## VAu2BaSe4 (space group #23), ferromagnetic order
HSE06 hybrid DFT results
net moment: 0.13 μB per atom

## ZnMgS2 (space group #26), -3.6% strain along [010], no Poisson relaxation
TASK results
mean electron mass: 0.30 electron masses

## orthorhombic perovskite TiBaO3, sheared by +3.6% between the [001] and [010] axes
r2SCAN meta-GGA results
mean electron mass: 0.76 electron masses
observed: unstrained TiBaO3 (phase not stated): electron mass = 10 m_e (smallest effective mass, slightly oxygen-deficient)

## TiCrP8 (space group C2)
MS-PBEl results
remark: doubtful: it includes the strain energy of another functional's geometry
energy of formation: -0.33 eV per atom

## trippkeite (CuAs2O4), (110) in-plane biaxial strain of -1.5%
r2SCAN+D3(BJ) results
hole mass (harmonic mean over directions): 2.576 m_e
largest spin moment on one atom: 0.675 μB
energy relative to the unstrained cell: 3.359 meV/atom
mean in-plane stress, positive in tension: -2.231 GPa

## PNO2F6 (space group C2/m), +2% biaxial strain in the (001) plane
B1WC results
theoretical band gap: 5.35 eV

## TiSi2-type TiGe2, uniaxially strained by +1% along [100]
HSE06 hybrid DFT results
density of states within about 0.2 eV of the Fermi level: 0.268 states/eV per atom
energy relative to the unstrained cell: 0.916 meV/atom
uniaxial stress, positive in tension: 2.071 GPa

## SnTaMoS6 (space group P3m1), at 4.5 GPa
r2SCAN+rVV10 results
change in volume: -8.120 %

## PtZrSi (space group #62), uniaxially strained by +3.6% along [100]
r2SCAN meta-GGA results
energy relative to the unstrained cell: 14.03 meV/atom
uniaxial stress, positive in tension: 7.397 GPa

## SnGaNb6 (space group #200), at the lattice parameters of Nb6GaGe
r2SCAN meta-GGA results
density of states within about 0.2 eV of the Fermi level: 1.351 states/eV per atom

## BiIn2Se (space group #123)
PET-OMat-S (machine-learned potential) results
volume: 29.1 Å³ per atom

## InAuPd (space group #107)
PET-OMAD-S (machine-learned potential) results
remark: without LO-TO splitting
top optical phonon: 149 cm⁻¹

## GeAt2 (space group #186), at the lattice parameters of SnAt2
HSE06 hybrid DFT results
theoretical smallest direct gap: 2.121 eV

## CSi5 (space group R32)
DFT (PBEsol) results
volume: 16.0 Å³ per atom

## C4H2N2O4 (space group #14), at 1.5 GPa
rVV10 results
volume: 9.2 Å³ per atom
observed: C4H2N2O4 (P21/c) at ambient pressure: volume = 10.12 Å³/atom (293 K, diffraction)

## Ba3SSe2 (space group P-3m1), -1% biaxial strain in the (11-20) plane
DFT-LDA results
theoretical smallest direct gap: 1.825 eV

## orthorhombic SiS2 (space group #72), (010) in-plane biaxial strain of -3%
PBEsol+D3 results
remark: doubtful: it relaxed to a cell whose proportions differ from the given one's by over 8%
theoretical smallest direct gap: 2.793 eV

## In2AuNi2 (space group #156)
r2SCAN-L results
energy of formation: -0.15 eV per atom

## SrTa2O6 (space group P-31m), -1.2% biaxial strain in the (10-10) plane
r2SCAN meta-GGA results
theoretical band gap: 4.88 eV
observed: unstrained SrTa2O6 (Pnma): band gap = 4.4 eV (powder, diffuse-reflection absorption spectroscopy)

## θ-Al2O3 (space group #12), sheared by +3.38% between the [100] and [010] axes
mBJ results
theoretical band gap: 6.60 eV
observed: unstrained Al2O3 (θ, C2/m): band gap = 7.4 eV

## NbMn2S4 (space group #12)
SevenNet-0 (machine-learned potential) results
bulk modulus: 88 GPa

## NaLuTe2 (space group R-3m)
MACE-MPA-0 (machine-learned potential) results
energy of formation: -1.31 eV per atom

## PNi2GaO6 (space group #146)
r2SCAN meta-GGA results
volume: 9.0 Å³ per atom

## GaB4P5 (space group #160), (0001) in-plane biaxial strain of -1.5%
AM05 results
density of states within about 0.2 eV of the Fermi level: 0.103 states/eV per atom